Computed values

PBEsol+D3(BJ) predicts that C3H6N10O3 in P1 (at 8 GPa) (remark: doubtful) has an electron effective mass of 4.55 mₑ.
DFT (LDA) predicts that NaAg3HfTe4 in P-43m has a m_h* (harmonic average over directions) of 0.463 mₑ.
HSEsol predicts that Co2NiIr2Al5 in P-1 has a density of electronic states g(E) within roughly 0.4 eV on either side of the Fermi level of 0.271 states/eV per atom.
r2SCAN+D3(BJ) predicts that Cu2Te in Cmcm has a volumetric mass density of 7.367 g/cm^3, a mean nearest-neighbour distance of 2.502 Å, an a-axis lattice constant of 4.079 Å, a b of 14.21 Å, a lattice constant c of 3.962 Å and a shortest distance between copper and a neighbouring atom of 2.436 Å. Measurements on Cu2Te (phase not stated) find a density of 7.27 g/cm³.
WC predicts that Ba2SrMoO6 in Fm-3m has a theoretical band gap E_g of 2.15 eV.
PET-OMat-S (machine-learned potential) predicts that CoIrNi4Zn2C2 in I4/mmm has a formation energy of -0.06 eV atom⁻¹.
DFT-PBEsol gives Pb2SnZn2Te5 in R3m a volume of 28.3 Å³ per atom.
MACE-MPA-0 (machine-learned potential) predicts that Y5O7 in C2/m has a formation energy of -3.52 eV atom⁻¹.
rVV10 predicts that C10H16N2O2 in P-1 has a volume of 8.1 Å³ per atom. When it is measured, the volume is 8.25 Å³/atom (150 K, diffraction).
rigid-ion Morse (force field) predicts that Sr3TiSnO7 in I4mm has an elastic stiffness c44 of 57.43 GPa, a Poisson's ratio from the Hill-averaged bulk and shear moduli of 0.276, a polycrystalline longitudinal elastic wave velocity v_l of 6.348 km/s, a shear sound speed (polycrystalline) of 3.531 km/s and a θ_D from the mean sound velocity of 488.2 K.
MS-PBEl gives Li3Au8 in C2/m a theoretical band gap E_g of 0.00 eV.
DFT-PBEsol predicts that TaNb10 in C2/m (under 10 GPa pressure) has a volume of 16.6 Å³ per atom.